Calculated properties

compound & space group & system & functional & remark & E$_{vac}$ − E$_{CBM}$ [eV] & experiment \\
\hline
ordered ZnS$_{0.5}$Se$_{0.5}$ & P3m1 & (11$\bar{2}$0) facet, 7.9 Å film & DFT (LDA) & - & 4.09 & - \\
rock-salt MgS & Fm-3m & (001) surface, 7.8 Å film & BLYP & - & 2.64 & - \\
zinc-blende copper monochloride & - & (110) facet, 5.6 Å film & r²SCAN+D3(BJ) & - & 3.72 & - \\
ScCu2AlO4 & C2/m & (010) surface, 6.1 Å film & DFT (LDA) & - & 2.93 & - \\
wurtzite MgTe & P63mc & (11-20) surface, 6.8 Å film & DFT-PBEsol & - & 3.13 & - \\
zinc-blende aluminum monophosphide & F$\bar{4}$3m & (110) facet, 7.8 Å film & DFT-PBEsol & - & 4.42 & - \\
wurtzite mercury(II) telluride & - & (10$\bar{1}$0) facet, 12.0 Å film & r²SCAN+D4 & - & 4.38 & HgTe (F-43m): electron affinity = 5.5 eV \\
hexagonal diamond (carbon) & - & (10$\bar{1}$1) facet, 12.5 Å film, hydrogen-capped & PBE+D3 & - & 0.85 & - \\
ordered In$_{0.5}$Ga$_{0.5}$Se$_{0.5}$Te$_{0.5}$ & - & neutral selenium-on-tellurium antisite in a sheet, 36-atom cell & DFT-PBEsol & doubtful & 4.47 & - \\
Tl$_{2}$O (dithallium oxide) & - & nitrogen replacing oxygen in a sheet, 11.1% N & HSE06@PBE & - & 4.03 & - \\
monoclinic gallium sesquioxide & - & (100) facet, 17.9 Å film & PBEsol+D3(BJ) & - & 4.93 & electron affinity = 4 eV (single crystal, (100) face, photoemission spectroscopy) \\
WSSe & - & neutral Se-on-S antisite in a sheet, 36-atom cell & DFT-PBEsol & doubtful & 4.08 & - \\
CsHClF & Ima2 & (010) facet, 10.3 Å film & DFT (LDA) & - & 2.04 & - \\
SrCl$_{2}$ (strontium dichloride) & - & (010)-cut slab, about 13 Å thick, with I for the outermost Cl & DFT-PBE & - & 3.00 & - \\
BNbO4 & I41/amd & (110) surface, 8.9 Å film & HSE06@PBE & - & 4.43 & - \\
ScInO3 & R-3 & (0001) surface, 19.4 Å film & DFT-PBEsol & - & 3.38 & - \\
Sb$_{2}$SeTe$_{2}$ & R3m & 2D slab, 2 layers & PBE+D3(BJ) & doubtful & 4.90 & - \\
GaS (gallium monosulfide) & R$\bar{3}$m & 2D slab, 1 layer & r²SCAN+rVV10 & - & 3.45 & - \\
ordered In$_{0.5}$Ga$_{0.5}$S & - & neutral gallium monovacancy in a sheet, 36-atom cell & DFT-HSE06 & doubtful & 6.29 & - \\
Al4N3F3 & C2 & (100) surface, 16.4 Å film & DFT-PBEsol & - & 3.23 & - \\
tetragonal BiOI & P4/nmm & sheet, 2 layers & PBE+D3(BJ) & - & 4.71 & - \\
hexagonal cadmium(II) telluride & P6$_{3}$mc & (10$\bar{1}$0) facet, 3.9 Å film & DFT-PBE & - & 3.40 & CdTe (F-43m): electron affinity = 4.28 eV (p-type) \\
rock-salt baria & - & (001) facet, 5.5 Å film & DFT-PBEsol & - & 1.04 & BaO (Fm-3m): electron affinity = 0.57 eV (powder, quoted from Tsou and Hensley) \\
In$_{2}$AlAs$_{2}$Sb & Imm2 & (100) facet, 8.5 Å film & DFT (LDA) & - & 4.19 & - \\